Calculated properties

DFT (PBEsol) predicts that V3Zn in Cmmm (remark: without LO-TO splitting) has an ω_max(Γ) of 276 cm-1.

DFT (PBEsol) predicts that AlB₂ in P6/mmm has a mean atomic volume of 8 Å^3/atom.

DFT (PBEsol) predicts that KAuC₂ in P4/mmm (remark: without LO-TO splitting) has an ω_max(Γ) of 1990 cm-1. When it is measured, the highest zone-centre phonon is 1997 cm⁻¹ (powder, Raman).

DFT (PBEsol) gives Cu₃Au₂Sn in C2/m a mass density of 12.80 g/cm^3, a mean NN distance of 2.607 Å, a lattice parameter along the a axis of 8.967 Å, a lattice parameter b of 3.405 Å, a lattice parameter c of 6.364 Å and an angle between the a and c axes of the conventional cell of 110.1 degrees.

DFT (r2SCAN) predicts that BaSr₂CaO₄ in Cmmm ((001) biaxial strain, ε = -1.6%) (remark: without LO-TO splitting) has an ω_max(Γ) of 445 cm-1.

PET-OMAD-S (machine-learned potential) predicts that Sc₂PAs in R3̄m has a K0 of 90 GPa.

DFT-LDA gives ScSeF in C2/m a reciprocal of the direction-averaged inverse hole effective mass of 0.675 m₀.

DFT (r2SCAN) gives SrNiRuSi₂ in F222 a density of electronic states g(E) within roughly 0.4 eV on either side of the Fermi level of 0.387 states/eV per atom and a frequency of the highest optical mode at Γ in the computed cell of 420.9 cm-1.

PET-OMat-S (machine-learned potential) gives Co₃PtSi₄ in R3 a c44 of 70.97 GPa, a Poisson's ratio (Voigt–Reuss–Hill average) of 0.337, a longitudinal sound speed in the polycrystalline material of 6.008 km/s, a transverse acoustic velocity vT in polycrystalline form of 2.978 km/s and a Debye temperature ΘD from the average sound velocity of 437.0 K.

BEEF-vdW gives Pt₃SSe₃Te₂ in P3m1 a calculated bandgap energy of 0.0 eV.

MACE-MPA-0 (machine-learned potential) predicts that MgIn₃O in Pm3̄m has a lowest zone-center optical phonon frequency (negative if imaginary) of 54.46 cm-1.

MS-PBEl gives TiMo₂Ru₃ in P4/mmm a mean atomic volume of 15 Å^3/atom.

rVV10 gives Mo3WSSe7 in Pm a mean atomic volume of 21 Å^3/atom.

MACE-MPA-0 (machine-learned potential) gives SrRhSn in P4/nmm (ε_[110] = +3%, uniaxial) a mean atomic volume of 28 Å^3/atom.

MS-PBEl predicts that NaLiK₂S₂ in C2 has a formation energy from the elements of -1.0 eV/atom.

SCAN+rVV10 predicts that wurtzite CdO in P63mc (remark: doubtful: the gap is so narrow that the bands may be crossed or inverted) has a calculated bandgap energy of 0.0 eV. As measured, CdO (rock-salt, Fm-3m) has a band gap of 0.8 eV (298 K, indirect).